- Nb3CN2 (P-6m2), neutral N interstitial, 24-atom cell, from the pure elements: PET-OMat-S (machine-learned potential) defect formation enthalpy ΔHf 2.5 eV
- anatase-type zirconia, (001) surface, 8.0 Å slab: SCAN (remark: doubtful: it includes the strain energy of another functional's geometry) E_surf 1.3 J/m2 [measured: ZrO2 (monoclinic, P21/c): mean surface energy = 3.4 J/m² (surface enthalpy, anhydrous surface, averaged over facets, calorimetry on nanoparticles)]
- cubic Ca3PCl3: PBE lattice parameter a 5.713 angstrom [measured: a = 5.683 Å (diffraction)]
- Ag7Ca2 (Cmcm), (001) surface, 21.4 Å slab: SCAN calculated energy band gap 0.0 eV